First-principles data

## hexagonal perovskite Ta4Ba5O15
optB88-vdW results
atomic volume: 14.5 A^3/atom
experimental value: volume = 14.23 Å³/atom (diffraction)

## CsOH (cesium hydroxide) in Cmc2_1, No. 36
revPBE+D3 results
atomic volume: 19.7 A^3/atom

## L12 LuPt3 in Pm-3m
PBEsol results
atomic volume: 16.3 A^3/atom
experimental value: volume = 16.33 Å³/atom (diffraction)

## Ti4Sm2BaO12 in Pm, No. 6
RPBE results
atomic volume: 13.1 A^3/atom